In the lab, CePd2In (P63/mmc) shows an ordered moment of 0.11 μB (for Ce, In NMR and NQR in the antiferromagnetic state). With r²SCAN, we obtain for CePd2In (P63/mmc) (remark: the magnetic order is undecided) a maximum local magnetic moment of 0.96 μB, a spontaneous magnetization of 0.14 T and a spin polarization ratio at the Fermi energy (absolute value) of 34 %.
Calculations on tetragonal YCr$_{2}$Si$_{2}$C (P4/mmm) with r²SCAN yield a net spin moment of 0.00 μB/atom.
Calculations on a tetragonal Be$_{7}$Cd$_{8}$SnGe$_{16}$P$_{32}$(103) slab (I$\bar{4}$) with r²SCAN yield a surface energy of 0.72 J m-2.
With r²SCAN+rVV10, we obtain for a neutral missing Hg atom (VHg) in tetragonal AgHg$_{2}$InTe$_{4}$ (I$\bar{4}$2m) a net magnetic moment of the vacancy supercell relative to the pristine supercell of 0.00 μB.
Calculations on tetragonal Sr$_{2}$GaSbO$_{6}$ (I4/m) with r²SCAN+rVV10 yield an enthalpy of formation of -2.55 eV per atom.
Calculations on the (10-14) surface of KSmSe2 (R-3m) with band alignment in G0W0 (on r²SCAN's bands) (remark: 4f levels left out) yield a G0W0 ionization potential of 6.01 eV, an EA (G0W0) of 2.57 eV, a G0W0 driving force for photocatalytic hydrogen evolution at pH 7 of 1.46 eV, a hole driving force for water oxidation (G0W0, pH 7) of 0.75 eV and a lower of the G0W0 driving forces for HER and OER on the most stable facet at pH 7 of 0.75 eV.
With r²SCAN+rVV10, we obtain for an orthorhombic Y$_{3}$Pd$_{2}$Ag$_{3}$(010) slab (Cmcm) a surface energy of 1.30 J m-2.
Calculations on the C interstitial (C$_\text{i}$) in monoclinic Hf$_{2}$Ti$_{3}$Si$_{4}$ (P2$_{1}$/c) with r²SCAN yield a binding energy for single-C insertion of -0.97 eV, a volume change on inserting one C atom of 4.3 Å³ and a change in total magnetic moment of the cell on adding one C atom of 0.00 μB.
With PBEsol, we obtain for Co as a dilute alloying solute in orthorhombic Hf$_{3}$SiC (Cmcm) a Co solution enthalpy of 0.35 eV, a Co solution enthalpy at saturation of 1.17 eV and a misfit volume of Co of -1.7 Å³.
With r²SCAN, we obtain for tetragonal MnNi$_{6}$Ge (P4/mmm) an enthalpy of formation of -0.20 eV per atom.
Calculations on Mg2RhZn3 (R-3m) with r²SCAN yield a computed VBM–CBM gap of 0.00 eV.
With r²SCAN, we obtain for monoclinic Pr$_{2}$Cu$_{2}$Cd (C2/m) a mass density of 7.39 g/cm³, a signed distance to the hull of all other phases (positive above) of 3 meV per atom and a density of states at the Fermi level of 0.80 per eV per atom.
Calculations on tetragonal LaNiSbO (P4/nmm) with r²SCAN yield an enthalpy of formation of -1.90 eV per atom.
Calculations on scheelite zirconium germanate with DD-RSH-CAM with spin-orbit coupling yield a computed VBM–CBM gap of 6.96 eV.
With r²SCAN, we obtain for rhombohedral AgAsO$_{3}$ (R$\bar{3}$) a net spin moment of 0.00 μB/atom.
With r²SCAN+rVV10, we obtain for tetragonal CdBeSe$_{2}$ (I$\bar{4}$2d) a net spin moment of 0.00 μB/atom.